1. CuPt-ordered InGaP2 (R3m): CHGNet 0.3.0 (machine-learned potential) (remark: without LO-TO splitting) highest optical phonon frequency at Γ 262 1/cm [experiment: InGaP2 (alloy, F-43m): highest zone-centre phonon 372 cm⁻¹ (infrared transmission)]
2. silicon(IV) sulfide (SiS2) (Pa-3, No. 205): PET-OMat-S+D3(BJ) (machine-learned potential) total energy with respect to the Ibam structure 386.1 meV/atom
3. orthorhombic caustic soda, relaxed from Cmcm: DFT (PBE) ΔHf -1.31 eV per atom [experiment: formation enthalpy -426.6 kJ/mol, or -1.474 eV/atom (α, 298 K)]
4. wurtzite AlAs (P63mc): DFT (PBE) stiffness matrix element C33 141.3 GPa, stiffness matrix element C44 31.70 GPa, ν_VRH 0.259, Vickers hardness predicted by an empirical model 5.825 GPa, longitudinal sound speed in the polycrystalline material 5.748 km/s, transverse wave speed cT in a polycrystalline solid 3.276 km/s [experiment: AlAs (F-43m): longitudinal speed of sound 5.7 km/s (approximate, derived from GaAs/AlAs superlattice line frequencies with elastic model, along growth axis, Raman folded acoustic phonons); AlAs (sphalerite, F-43m): microindentation hardness 500 kgf/mm², or 4.9 GPa (50 g load); AlAs (zincblende, F-43m): Poisson's ratio 0.3]
5. YScAlN3 (P3m1), +1.5% biaxial strain in the (0001) plane: DFT (PBEsol) mean atomic volume 11.5 Å³/atom
6. Ti4C3N (Pm-3m, No. 221): DFT (PBEsol) mean atomic volume 9.7 Å³/atom
7. Hf3CN2 (P2/m, No. 10), biaxially strained by +2% in the (100) plane: r2SCAN meta-GGA computed E_gap 0.00 eV
8. CsTlPtCl3Br3 (R3m, No. 160): PET-MAD-S 1.6 (machine-learned potential) (remark: without LO-TO splitting) highest optical phonon frequency at Γ 309 1/cm